Task: estimate the r²SCAN result for Na2HOBr (P21/m).
Answer: density 2.860 g cm⁻³, mean nearest-neighbor separation 1.867 Å, lattice constant a 6.224 Å, b lattice parameter 3.746 Å, lattice parameter c 7.467 Å and lattice angle β of the conventional cell 107.6 deg

Task: estimate the HSE result for RhVTaTi (F-43m) (remark: doubtful: it includes the strain energy of another functional's geometry).
Answer: formation energy per atom -0.41 eV atom⁻¹

Task: estimate the BEEF-vdW result for Al4Se3S2 (C2/m).
Answer: D(E) averaged from about 0.2 eV below to about 0.2 eV above EF 0.221 states/eV per atom

Q: What does HISS+SOC give for Al5IrTi2 (C222)?
A: The theoretical band gap is 0.00 eV.

Task: estimate the GGA-PBEsol result for Al2CO (R-3m).
Answer: formation energy per atom -1.32 eV atom⁻¹

Task: estimate the MACE-MPA-0 (machine-learned potential) result for YTiO (P4/nmm).
Answer: compression modulus 115 GPa

Q: What does HSE give for V3HfSi2C6 (P3m1)?
A: The D(E) averaged from about 0.4 eV below to about 0.4 eV above EF is 0.300 states/eV per atom, the modulus of rigidity (Hill average) is 80.73 GPa, the Young's modulus E in the Hill approximation is 214.4 GPa, the elastic stiffness constant C11 is 358.9 GPa, the elastic stiffness constant C12 is 131.2 GPa and the elastic stiffness constant C13 is 131.0 GPa.

Q: What does GGA-PBEsol give for VMo2TaSi4 (Pmm2)?
A: The frequency of the lowest Γ-point optical mode (negative values denote imaginary frequencies) is 42.57 1/cm.

Task: estimate the HSE result for ZrSc2Ba3O9 (P-3m1).
Answer: elastic stiffness constant C33 221.9 GPa, elastic stiffness constant C44 78.45 GPa, Poisson's ratio (Voigt–Reuss–Hill average) 0.281, longitudinal wave speed cL in a polycrystal 6.432 km/s, polycrystalline shear wave velocity 3.550 km/s and θD from elastic constants 481.5 K

Task: estimate the r²SCAN result for Ru6TaW (P-6m2).
Answer: density 14.12 g cm⁻³, mean nearest-neighbor separation 2.693 Å, lattice constant a 5.508 Å, lattice parameter c 4.349 Å and average of the 12 shortest interatomic distances from the Ta site 2.727 Å

Q: What does GW (G₀W₀@r2SCAN) give for MgZn4S3Se2 (R3m) (+3.6% uniaxial strain along [1-100])?
A: The theoretical band gap is 2.84 eV.

Task: estimate the HSE result for CoNiW2As4 (P-3m1).
Answer: mean atomic volume 14.8 A^3/atom

Q: What does GGA-PBEsol give for Al2Ti (Cmcm)?
A: The formation energy per atom is -0.35 eV atom⁻¹.

Q: What does GGA-PBEsol give for Pb2Zn4Se4TeS (Cm)?
A: The formation energy per atom is -0.47 eV atom⁻¹.

Task: estimate the PBE0 result for Al2InScN4 (Cm).
Answer: theoretical lowest direct bandgap 4.158 eV

Task: estimate the HSE result for NiLaGe3 (I4mm).
Answer: mean atomic volume 18.7 A^3/atom

As measured, Ni2P (P-62m) at ambient pressure has a volume of 11.17 Å³/atom (diffraction).
Q: What does LDA give for Ni2P (dinickel phosphide) (I4/mcm) (at 8 gigapascals)?
A: The mean atomic volume is 10.5 A^3/atom.

Q: What does PBEsol+DMFT give for Co2LaBSi (I4mm)?
A: The theoretical band gap is 0.00 eV.

Task: estimate the GGA-PBEsol result for Ga2Ru2Ge (P-3m1) (remark: without LO-TO splitting).
Answer: ω_max(Γ) 261 1/cm

Task: estimate the PET-MAD-S 1.6 (machine-learned potential) result for Ba3SrGa4Si4 (P-6m2) (-1.5% uniaxial strain along [0001]).
Answer: mean atomic volume 25.5 A^3/atom

Task: estimate the r²SCAN result for CdPt2Sc (I-4m2).
Answer: mean atomic volume 17.0 A^3/atom

Task: estimate the PET-OMAD-S (machine-learned potential) result for CuGeSbTe (R3m) (+2.4% shear, axes [0001] and [11-20]).
Answer: energy relative to the unstrained structure 0.937 meV per atom and shear stress 0.456 GPa

Task: estimate the HSE result for AlZr2Ag (P4/mmm) (remark: doubtful: it includes the strain energy of another functional's geometry).
Answer: formation energy per atom -0.27 eV atom⁻¹

Task: estimate the r²SCAN result for InAl2GaBAs5 (Cm).
Answer: frequency of the lowest Γ-point optical mode (negative values denote imaginary frequencies) 55.88 1/cm

Q: What does r2SCAN+D4 give for Ba2SeH2 (P-3m1)?
A: The theoretical lowest direct bandgap is 2.671 eV.

Q: What does r²SCAN give for AlB2N3 (P3m1) (at 2.5 GPa)?
A: The frequency of the lowest Γ-point optical mode (negative values denote imaginary frequencies) is 246.8 1/cm, the directionally averaged lattice thermal conductivity κL at room temperature is 118.6 W/m·K, the in-plane (⊥ c) lattice thermal conductivity at room temperature is 131.7 W/m·K and the average κL at room temperature (isotopically pure) is 126.9 W/m·K.

Q: What does GGA-PBEsol give for C49 zirconium disilicide (at 12 gigapascals)?
A: The frequency of the lowest Γ-point optical mode (negative values denote imaginary frequencies) is 179.2 1/cm.

Q: What does LAK give for Ta4GeC2P (P-6m2)?
A: The formation energy per atom is -0.62 eV atom⁻¹.

Task: estimate the PBEsol+D3 result for LiInO2 (R-3m).
Answer: formation energy per atom -1.92 eV atom⁻¹

Q: What does r²SCAN give for Sn2PbMgTe4 (P2/m) ((001) biaxial strain, ε = +3%) (remark: without LO-TO splitting)?
A: The ω_max(Γ) is 153 1/cm.

Task: estimate the r²SCAN result for Bi3RbCs2Te2SSe3 (P1).
Answer: electron band mass 0.20 m₀

Q: What does GGA-PBEsol give for Pd8SnGe (C2/m) (remark: without LO-TO splitting)?
A: The ω_max(Γ) is 262 1/cm.